r2SCAN+D3(BJ) run on α-MgCl2, 2D sheet, 1 layer finished: direction-averaged hole mass m_h (harmonic mean) = 0.955 m₀
HSE06@PBE run on MgZn3O4 (Cm) finished: calculated band gap E_g = 3.07 eV [observed: Mg0.25Zn0.75O (alloy, wurtzite, P63mc): band gap 3.8 eV (film, 300 K, optical absorption)]
PBEsol run on Cd3Ta (No. 123), Ti-for-Ta substitution, under +0.5% of biaxial strain in the (001) plane, 1 in 8 finished: a = 4.237 Å, lattice parameter c = 4.196 Å, mean dopant–neighbour distance over the 12 closest atoms = 2.980 Å, relative change in volume per atom = 0.034 %
PBE run on ScAlN2, (11-20) film, about 9 Å thick ({110} on the underlying cubic axes) finished: conduction band minimum below the vacuum level = 2.81 eV
PBEsol run on ordered Ga0.5Al0.5As0.25Sb0.75 (No. 160), Si-for-Al substitution (site 1 of 2), 1 in 8 (remark: doubtful) finished: DOS near E_F (about ±0.4 eV) = 0.104 states/eV per atom
WC run on LiZnSb (Pmmn), under +0.5% of biaxial strain in the (100) plane finished: DOS near E_F (about ±0.4 eV) = 0.107 states/eV per atom
revTPSS run on ordered Hf0.75Ti0.25C (No. 65) finished: DOS near E_F (about ±0.4 eV) = 0.156 states/eV per atom
PBE run on WGeSi (No. 107), (100) face, 8.1 Å film (remark: doubtful: it includes the strain energy of another functional's geometry) finished: surface formation energy = 2.23 J m-2
MACE-MPA-0 (machine-learned potential) run on LiNbO3-type ZnGeO3 (R3c) finished: ΔE_f = -1.63 eV atom⁻¹
PET-OMat-S (machine-learned potential) run on CrCo2 (I4/mmm), (101) surface, 9.5 Å film finished: surface formation energy = 2.82 J m-2
PBE run on Bi2SSeTe, sheet (remark: doubtful) finished: conduction band minimum below the vacuum level = 4.87 eV
HSE06 run on TiO2 (No. 154), (10-11) face, 3.9 Å film finished: calculated band gap E_g = 4.27 eV [observed: bulk TiO2 (phase not stated): band gap 3.0 eV (298 K)]
PBEsol run on Ni2GaSb (Pmn21), (100) surface, 3.7 Å film finished: DOS near E_F (about ±0.2 eV) = 0.802 states/eV per atom
optB88-vdW run on ZrSSe (No. 187), neutral Se-site vacancy, 24-atom cell, from the pure elements (remark: doubtful: it includes the strain energy of another functional's geometry) finished: E_f = 2.15 eV
SevenNet-0 (machine-learned potential) run on antifluorite Li2O finished: mean atomic volume = 8.4 Å^3/atom [observed: volume 8.23 Å³/atom (diffraction)]
PBEsol run on Hf2TiC3 (I4/mmm) finished: K_0 = 249 GPa
PBEsol run on Ta5Si3 (No. 69), Ga-for-Si substitution (10-fold site), 1 in 12 finished: substitutional energy = 0.60 eV
PET-MAD-S 1.6 (machine-learned potential) run on SnSi2 (Cm), neutral Sn vacancy, 30-atom cell, Sn-rich finished: E_f = 3.52 eV
PBEsol run on Fe2RbAs2 (No. 139) finished: magnetic moment = 0.32 μB/atom
PBE run on CuAu-ordered GaP0.5As0.5 (No. 115), neutral As antisite on the P site, 32-atom cell, from the pure elements finished: E_f = 0.13 eV
PBE run on YAuPb (F-43m), (110) surface, 9.5 Å film (remark: doubtful: it includes the strain energy of another functional's geometry) finished: surface formation energy = 1.08 J m-2
HSE06@PBE run on BN (No. 187), 2D sheet, 1 layer finished: IP = 6.64 eV
PBE run on Al3ZnNi3Fe (No. 99), (110) face, 8.3 Å film finished: DOS near E_F (about ±0.2 eV) = 0.686 states/eV per atom, spin polarization near the Fermi level = -15.12 %, maximum local spin moment = 2.083 μ_B
HSE06@PBE run on Al3P2As (No. 156) finished: calculated band gap E_g = 2.04 eV
PBEsol run on CuYOS (No. 25), N-for-O substitution, under +1.6% of biaxial strain in the (001) plane (on the ordered crystal's own axes), 1 in 8 finished: total magnetic moment per cell = 0.932 μ_B, maximum local spin moment = 0.270 μ_B
HSE06 run on NbN (No. 109), (110) face, 5.1 Å film finished: calculated band gap E_g = 0.60 eV [observed: bulk NbN (Fm-3m): band gap 0 eV (a metal, no gap)]
PBE+D3(BJ) run on Sn4S2TeSe5 (Pm) finished: DOS near E_F (about ±0.4 eV) = 0.165 states/eV per atom, Sn2SSe3–Sn2STe3 mixing energy (P2/m endmembers as reference) = 11.14 meV per atom
HSE06@PBE run on LaOF (F-43m), (110) surface, 10.2 Å film finished: calculated band gap E_g = 5.13 eV
r²SCAN run on ordered SnGe0.5Si3.5C (No. 8) finished: volumetric mass density = 3.987 g/cm³, average nearest-neighbour interatomic distance = 2.138 Å, a = 16.42 Å, lattice parameter b = 3.608 Å, lattice parameter c = 7.676 Å, angle β between the conventional lattice vectors a and c = 103.5 °
PBEsol run on Heusler AlNi2Mn, (110) face, 8.1 Å film finished: DOS near E_F (about ±0.2 eV) = 0.646 states/eV per atom, spin polarization near the Fermi level = -19.33 %, maximum local spin moment = 3.594 μ_B
rSCAN run on Al2GaAs3 (No. 156), neutral As-site vacancy (next to 4 Al), 24-atom cell (remark: doubtful: the moment doesn't fit the electron count, so bands are partly filled on this k-mesh) finished: calculated widest gap in the density of states around E_F = 0.299 eV, calculated HOMO-LUMO gap = 0.000 eV
PBEsol run on TiTaRu2 (P4/mmm) finished: a = 3.068 Å, lattice parameter c = 6.286 Å, volumetric mass density = 12.09 g/cm³, average nearest-neighbour interatomic distance = 2.661 Å, separation of the closest pair of atoms = 2.643 Å